compound, space group, system, functional, B0 [GPa], measured
2H-SnS2, P-3m1, +0.5% equibiaxial strain in (0001), PBE+D3(BJ), 35, unstrained SnS2 (P-3m1): bulk modulus = 27.9 GPa
Cu1 Nb1 Rh1 Ru1, P4mm, -, PET-OMat-S (machine-learned potential), 209, -
zincblende BN, -, at a pressure of 5 GPa, GGA-PBEsol, 405, "BN (zinc blende, F-43m) at ambient pressure: bulk modulus = 400 GPa (Brillouin scattering)"
L10 PtZn, -, at a pressure of 2.5 GPa, PET-OMAD-S (machine-learned potential), 200, -
L12 LuAl3, -, -, GGA-PBEsol, 87, -
NaLi2As, Fm-3m, -, DFT-LDA, 40, -
Hf1 N3 Zr2, P-3m1, -, SevenNet-0 (machine-learned potential), 268, -
cubic Rb2S, -, -0.8% equibiaxial strain in (001), GGA-PBEsol, 19, -
CuPt-ordered InAlP2, -, -, PET-OMAD-S (machine-learned potential), 73, -
diamond cubic Sn, -, -, GGA-PBEsol, 41, bulk modulus = 43 GPa (diamond cubic (alpha))
Cd1 Mg1 S1 Se1, P3m1, -, PET-OMAD-S (machine-learned potential), 53, -
Ag1 Pt1, P4/mmm, -, GGA-PBEsol, 191, -
Sr2NH, R-3m, -, PET-OMAD-S (machine-learned potential), 45, -
Al1 Cl3, R-3c, -, GGA-PBEsol, 42, -
rocksalt ScN, Fm-3m, -, GGA-PBEsol, 213, "bulk modulus = 221 GPa (powder, synchrotron XRD in a diamond anvil cell to 53.9 GPa)"
wurtzite ZnO, P63mc, +1.2% equibiaxial strain in (0001), GGA-PBEsol, 139, unstrained ZnO (P63mc): bulk modulus = 143.6 GPa (ultrasonics)
B2 C2 La1, P4/mbm, -, PET-OMAD-S (machine-learned potential), 162, -
AgAl3, I4/mmm, -, GGA-PBEsol, 92, -
Al3 W2, I4/mmm, -, GGA-PBEsol, 163, -
antifluorite K2O, Fm-3m, -, PET-OMAD-S (machine-learned potential), 31, -
C4 Mo1 Ru1 W2, Pmm2, -, GGA-PBEsol, 389, -
TiTaC2, P4/mmm, -, MACE-MPA-0 (machine-learned potential), 322, -
geikielite (MgTiO3), -, at a pressure of 5 GPa, PET-OMAD-S (machine-learned potential), 191, "MgTiO3 (R-3): bulk modulus = 161 GPa (single crystal, high-pressure single-crystal X-ray diffraction)"
B6 Hf1 Y2, R-3m, -, PET-OMAD-S (machine-learned potential), 180, -
Ge1 Si2 Sn1, P-4m2, -0.5% equibiaxial strain in (001), GGA-PBEsol, 72, -
Co1 Ru1 Si2, P4/mmm, -, GGA-PBE, 232, -
frankdicksonite (BaF2), -, at a pressure of 8 GPa, PET-OMAD-S (machine-learned potential), 97, BaF2 (Fm-3m) at ambient pressure: bulk modulus = 57 GPa
Hf1 N4 Nb2 V1, P-6m2, -, r²SCAN, 311, -
Be1 S2 Zn1, P3m1, -, SevenNet-0 (machine-learned potential), 76, -
B1 Ga1 P2, P-4m2, -, PET-OMAD-S (machine-learned potential), 115, -
Hg1 S1 Se1 Zn1, R3m, -, Stillinger-Weber (force field), 68, -
K1 Se3 Ta1, Pm-3m, -, r2SCAN+rVV10, 75, -